DFT results

| Compound | Space group | Method | Result | observed |
|---|---|---|---|---|
| LiVMoO6 | #3 | r2SCAN+U | volume per atom 19.7 A^3/atom | - |
| KBe2(BO3)F2 | #155 | PBEsol, Reuss's bound at 300 K | PBEsol-calculated K_Reuss at 300 K 27 GPa | bulk modulus 32 GPa (synchrotron powder XRD to 9.7 GPa) |
| Tl2Mo6Te3S3 | P-6 | r²SCAN | ΔH_f -0.51 eV/atom | - |
| KPaO3 | #221 | r²SCAN | compression modulus 144 GPa | - |